DFT results

Fe$_4$O$_5$ in Cmcm, no. 63; vdW-DF2; Fe spin magnetic moment m$_s$ 3.42 μ_B; O spin magnetic moment m$_s$ 0.15 μ_B
double perovskite cesium sodium iron chloride in Fm$\bar{3}$m, no. 225; HSE06; Fe spin magnetic moment m$_s$ 4.13 μ_B; vs measured: ordered moment = 3.4 μB (for Fe, 1.5 K, neutron powder diffraction)
roaldite (tetrairon nitride); LAK; Fe spin magnetic moment m$_s$ 3.15 μ_B; vs measured: ordered moment = 3 μB (perovskite type, for Fe, Fe(e) site)
orthoferrite SmFeO$_3$ in Pnma, no. 62; LDA (remark: 4f moments left out); Fe spin magnetic moment m$_s$ 1.97 μ_B; vs measured: ordered moment = 3.692 μB (single crystal, for Fe, single-crystal neutron diffraction at 300 K)
Fe2(SeO3)3 in P63/m; vdW-DF3-opt2; Fe spin magnetic moment m$_s$ 3.61 μ_B
hexagonal iron germanide; optB88-vdW; Fe spin magnetic moment m$_s$ 1.49 μ_B; vs measured: ordered moment = 1.6 μB (single crystal, for Fe, 4.2 K, single-crystal neutron diffraction)
marcasite-type iron diselenide; AM05; Fe spin magnetic moment m$_s$ 0.00 μ_B
FeTe$_2$O$_5$Br in P2$_1$/c, no. 14; PBE; Fe spin magnetic moment m$_s$ 3.64 μ_B; vs measured: ordered moment = 4.02 μB (single crystal, for Fe, amplitude of incommensurate modulated moment, combined 1.8 K and 5 K data, neutron diffraction)
XA-type Fe$_2$CoSi; PBE+D3; Fe spin magnetic moment m$_s$ 2.61 μ_B; Co spin magnetic moment m$_s$ 1.06 μ_B
hedenbergite (CaFeSi$_2$O$_6$); r2SCAN+D3; Fe spin magnetic moment m$_s$ 3.43 μ_B
Sr-122 (SrFe$_2$As$_2$) in I4/mmm, no. 139; PBE; Fe spin magnetic moment m$_s$ 1.86 μ_B; vs measured: ordered moment = 1.01 μB (for Fe, in the slightly orthorhombic phase below 205 K, at 1.5 K, by neutron diffraction, on a powder)
PrFe$_4$P$_{12}$ in Im$\bar{3}$, no. 204; AM05 (remark: 4f moments left out); Fe spin magnetic moment m$_s$ 0.00 μ_B
spinel iron orthogermanate; LAK; Fe spin magnetic moment m$_s$ 3.55 μ_B; vs measured: ordered moment = 3 μB (for Fe, give or take 0.1, in a non-coplanar order with six propagation vectors, by neutron diffraction, on a single crystal)
iron pyroborate (Fe$_2$B$_2$O$_5$) in P$\bar{1}$, no. 2; RPBE; Fe spin magnetic moment m$_s$ 3.39 μ_B
Tb$_3$Fe$_5$O$_{12}$ garnet; vdW-DF2 (remark: 4f moments left out); Fe spin magnetic moment m$_s$ 3.56 μ_B
chalcopyrite AgFeSe$_2$; revPBE; Fe spin magnetic moment m$_s$ 3.19 μ_B
BaFeF$_4$ in Cmc2$_1$, no. 36; HSE06+D3; Fe spin magnetic moment m$_s$ 3.42 μ_B; vs measured: ordered moment = 4.2 μB (for Fe)
calcite-type iron borate; HSEsol; Fe spin magnetic moment m$_s$ 4.07 μ_B; vs measured: ordered moment = 4.7 μB (for Fe, 77 K)
spinel iron chromite; r2SCAN+rVV10; Fe spin magnetic moment m$_s$ 3.22 μ_B; Cr spin magnetic moment m$_s$ 2.42 μ_B
wüstite (iron(II) oxide); PBE+U; Fe spin magnetic moment m$_s$ 3.44 μ_B; vs measured: ordered moment = 4.03 μB (for Fe, for the composition Fe₀.₉₉O, at 8 K, by neutron diffraction, on a powder)
marcasite iron ditelluride; BEEF-vdW; Fe spin magnetic moment m$_s$ 0.00 μ_B
Fe$_2$MnGa in Fm$\bar{3}$m, no. 225; r2SCAN+D4; Fe spin magnetic moment m$_s$ 2.59 μ_B; Mn spin magnetic moment m$_s$ 3.46 μ_B
NaFeO2 in Pna21; PBEsol; Fe spin magnetic moment m$_s$ 3.14 μ_B; vs measured: ordered moment = 4.2 μB (β, for Fe, 290 K)
BaFe12O19 in P63/mmc; revPBE+D3 (remark: D3 may have made this false); Fe spin magnetic moment m$_s$ 3.58 μ_B; O spin magnetic moment m$_s$ 0.40 μ_B; vs measured: ordered moment = 4.27 μB (single crystal, for Fe, 4 K, single-crystal neutron diffraction)